Calculated properties

Formula	Space group	Case	Theory	Result	measured
ordered Hf0.75Ti0.25S2	R-3m	2D form, thickness of 3 layers	r2SCAN+SOC	ionization energy 6.44 eV	-
NiAg2Zn5	I4/mmm	neutral zinc monovacancy (12-fold site), 32-atom simulation cell, with respect to the elemental phases	GGA-PBEsol	formation energy 0.17 eV	-
(001)-oriented ordered Ge0.8Si0.2 surface	I41/amd	14.0 Å thick hydrogen-passivated film	HISS	theoretical smallest direct gap 1.834 eV	Ge0.8Si0.2 (hexagonal (lonsdaleite, 2H) random alloy, P63/mmc): band gap = 0.57 eV (nanostructure, 4 K, photoluminescence)
(10-10)-oriented SrNiCu2 surface	R-3m	film thickness 7.1 Å	WC	theoretical band gap 0.00 eV	-